MACE-MPA-0 (machine-learned potential) predicts that Y₃AlO₆ (Cm) has a Hill shear modulus of 41.35 GPa and an E_VRH of 105.1 GPa. AM05 predicts that AgNiAl2 (P-6m2) has a V/N of 14.1 A^3/atom. r²SCAN+SOC predicts that TaMo (Cmmm) has a density of electronic states g(E) within roughly 0.2 eV on either side of the Fermi level of 0.736 states/eV per atom. GGA-PBEsol predicts that SrTi₂ZrO₆ (P4/mmm) has a density of electronic states g(E) within roughly 0.2 eV on either side of the Fermi level of 0.470 states/eV per atom. GGA-PBEsol gives Y2GeSiO7 (Cm) a hole effective mass (harmonic mean over directions) of 2.829 m_e. GGA-PBEsol gives zincospiroffite (Zn₂Te₃O₈) a computed VBM–CBM gap of 3.22 eV. Experiment gives it a band gap of 3.75 eV (single crystal, optical absorption). PBE+D3 gives CsPbIBr2 (P4/mmm) a formation enthalpy of -1.62 eV/atom. r²SCAN predicts that BaSi6N8 (Imm2) (-0.5% biaxial strain in the (100) plane) has a V/N of 11.9 A^3/atom. PET-OMat-S (machine-learned potential) predicts that ordered Ge₁.₅Si₁.₅N₄ (P-6) has a V/N of 11.6 A^3/atom. GGA-PBEsol predicts that wurtzite ZnTe has a length of lattice vector a of 4.278 Å, a lattice constant c of 7.044 Å, a theoretical density of 5.740 g/cm³ and a mean nearest-neighbour (NN) spacing of 2.626 Å. Measurements on it find a = 4.31, c = 7.09 Å (hexagonal high-temperature form, high-temperature form, above 430 C). Measurements on ZnTe (zincblende, F-43m) find a density of 5.7 g/cm³. PET-OMat-S (machine-learned potential) predicts that Ba₄CaZr₅O₁₅ (Cmmm) (uniaxial strain ε = +1% along [001]) has a V/N of 15.1 A^3/atom. PET-OMAD-S (machine-learned potential) predicts that rock-salt ZrN (Fm-3m) (+1% uniaxial strain along [110]) has a V/N of 11.8 A^3/atom. As measured, unstrained ZrN (Fm-3m) has a volume of 11.99 Å³/atom (diffraction). r²SCAN gives NaLaScNbO₆ (C2/m) a V/N of 12.8 A^3/atom. MACE-MPA-0 (machine-learned potential) gives CsSi (I4₁/acd) a V/N of 39.3 A^3/atom. In the lab, CsSi (P-43n) shows a volume of 38.53 Å³/atom (293 K, diffraction). r²SCAN gives ordered Hg₀.₅Zn₀.₅Te (R-3m) a theoretical density of 8.346 g/cm³, a mean nearest-neighbour (NN) spacing of 2.913 Å, a length of lattice vector a of 4.170 Å, a lattice constant c of 20.66 Å and an average distance from the Hg site to its 6 nearest neighbors of 3.062 Å. vdW-DF-cx gives ordered MnSe₀.₂₅Te₀.₇₅ (Pmm2) a maximum site-projected spin moment of 3.820 Bohr magnetons. TPSS predicts that Ni₂MoWSi₈ (C222) has a density of electronic states g(E) within roughly 0.4 eV on either side of the Fermi level of 0.659 states/eV per atom. PET-OMat-S+D3(BJ) (machine-learned potential) gives PbGeAs₂ (R3m) a second-order elastic constant C11 of 53.91 GPa, a second-order elastic constant C12 of 10.47 GPa, a second-order elastic constant C13 of 2.84 GPa, a second-order elastic constant C33 of 34.57 GPa and a second-order elastic constant C44 of -9.12 GPa. r²SCAN predicts that a 2D sheet of HfSnS₂Se₂ has a density of electronic states g(E) within roughly 0.2 eV on either side of the Fermi level of 0.103 states/eV per atom. HSE gives Mn₂AsBr (P3m1) (at 2 gigapascals) a maximum site-projected spin moment of 4.059 Bohr magnetons. PBEsol+D3(BJ) predicts that wurtzite HgTe (P6₃mc) (in the CdTe lattice) has a Hill shear modulus of 12.71 GPa, an E_VRH of 35.46 GPa, a second-order elastic constant C11 of 74.10 GPa, a second-order elastic constant C33 of 85.38 GPa, a second-order elastic constant C44 of 10.92 GPa and an isotropic aggregate VS of 1.245 km s⁻¹. Experiment gives unstrained HgTe (F-43m) a shear modulus of 14.7 GPa and a Young's modulus of 39.4 GPa (290 K, Hill average from single-crystal stiffnesses). PBE+U predicts that CoVCrO₄ (Imma) has a magnetic moment per atom of 0.29 μB/atom. r²SCAN predicts that HfMo₂N₃ (P-3m1) has a theoretical density of 10.78 g/cm³, a mean nearest-neighbour (NN) spacing of 2.186 Å, a length of lattice vector a of 3.082 Å, a lattice constant c of 7.726 Å and an average distance from the Mo site to its 6 nearest neighbors of 2.206 Å. GGA-PBE gives TaNbO₅ (Pmn2₁) a formation enthalpy of -2.77 eV/atom.